Ca6I10Pt (P-1) by r²SCAN+rVV10 => heat of formation -1.63 eV atom⁻¹
Nb18O49Rb4Ti (Immm) by r2SCAN meta-GGA => heat of formation -2.87 eV atom⁻¹
Te4VW (Pmn21) by r²SCAN+rVV10 => heat of formation -0.24 eV atom⁻¹
scandium oxyhydroxide (I4/m) by r2SCAN meta-GGA => heat of formation -2.77 eV atom⁻¹; vs measured: ScO(OH) (orthorhombic): formation enthalpy = -1093.3 kJ/mol (298 K)
CuPS (Pbcn) by r2SCAN meta-GGA => heat of formation -0.30 eV atom⁻¹
LaMnSi3 (I4mm) by SCAN => heat of formation -0.40 eV atom⁻¹
Li5AgMo2Te3Se4 (P312) by r²SCAN+rVV10 => heat of formation -0.81 eV atom⁻¹
Na2BaPb2TeSe3 (R3m) by r²SCAN+rVV10 => heat of formation -1.19 eV atom⁻¹
NbO5V (P4/n) by r2SCAN meta-GGA => heat of formation -2.71 eV atom⁻¹
AlAuS2 (P63/mmc) by B3LYP => heat of formation -0.93 eV atom⁻¹
Hf2PbB3 (P-6m2) by r2SCAN meta-GGA => heat of formation -0.78 eV atom⁻¹
norbergite-type Al3BO6 by r2SCAN meta-GGA => heat of formation -3.14 eV atom⁻¹
AuBiO2 (P-1) by r²SCANh => heat of formation -0.74 eV atom⁻¹
Ir3Sb4U3 (I-43d) by r2SCAN meta-GGA => heat of formation -0.68 eV atom⁻¹
Li2SrCa3Mg4Al2N8 (C2/m) by r2SCAN meta-GGA => heat of formation -1.04 eV atom⁻¹
rock-salt scandium phosphide (Fm-3m) by r2SCAN meta-GGA => heat of formation -1.69 eV atom⁻¹; vs measured: formation enthalpy = -343 kJ/mol (298 K, Knudsen effusion at 1767-2209 K)
La4N3O (Pm-3m) by r2SCAN meta-GGA => heat of formation -1.96 eV atom⁻¹
Cr8PaSn7GeAs7O48 (Cmm2) by r²SCAN+U => heat of formation -1.96 eV atom⁻¹
LaBiAl2O6 (Cmc21) by r2SCAN meta-GGA => heat of formation -2.93 eV atom⁻¹
Mg4MnO5 (I4/m) by r²SCAN+rVV10 => heat of formation -2.81 eV atom⁻¹
Mg26ZnS27 (F-43m) by r2SCAN meta-GGA => heat of formation -1.62 eV atom⁻¹
AgBeAlTe3 (Cc), no spin by r²SCAN+rVV10 => heat of formation -0.39 eV atom⁻¹
ScAu2Al (P63/mmc) by revTPSS => heat of formation -0.68 eV atom⁻¹
B8Ni11 (Pbam) by r2SCAN meta-GGA => heat of formation -0.21 eV atom⁻¹
Be4HfO6 (I-42m) by r2SCAN meta-GGA => heat of formation -3.00 eV atom⁻¹
titanium dioxide (I4/mmm) by r²SCAN+U => heat of formation -3.22 eV atom⁻¹; vs measured: TiO2 (tetragonal (β)): formation enthalpy = -938 kJ/mol (298 K)
GaSi3Ta5 (Pnma) by r2SCAN meta-GGA => heat of formation -0.49 eV atom⁻¹
MnO6Sn2 (P42/mnm) by r²SCAN+U => heat of formation -1.89 eV atom⁻¹
LaMo2O8Tl (I-4) by r2SCAN meta-GGA => heat of formation -2.44 eV atom⁻¹
Co2Ni4O7 (P-3m1) by r²SCAN+U => heat of formation -1.08 eV atom⁻¹
BaIr2O6 (P63/mcm) by r2SCAN meta-GGA => heat of formation -1.41 eV atom⁻¹
BaHfN2 (P4/nmm) by r²SCAN+rVV10 => heat of formation -1.64 eV atom⁻¹